Simulation summary

Formula & Symmetry & System & expt. & Theory & V/N [A^3/atom] \\
\hline
B4 magnesium oxide & - & - & MgO (Fm-3m): volume 9.28 Å³/atom (77 K, diffraction) & PBE & 12.2 \\
Ge$_{9}$Si & I$\bar{4}$m2 & biaxially strained by -1.2% in the (001) plane & - & Tersoff (force field) & 22.0 \\